* monoclinic zirconium cadmium oxide (Zr₄Cd₂O) in C2/m, #12, (100) face: r2SCAN vacuum work function 4.03 eV
* orthorhombic BaSiN₂ in Cmce, #64: an estimate of Ce³⁺'s light (PBEsol ΔSCF and a learned potential's force constants) estimated Ce³⁺ Stokes shift 0.35 eV, estimated FWHM of each of the two Ce³⁺ emission bands at 300 K 242 meV